Simulation summary

antifluorite silver(I) telluride
functional: r2SCAN
incompressibility: 56 GPa
observed: Ag2Te (monoclinic beta-Ag2Te, P21/c): bulk modulus 66.48 GPa (powder, 300 K, high-pressure XRD)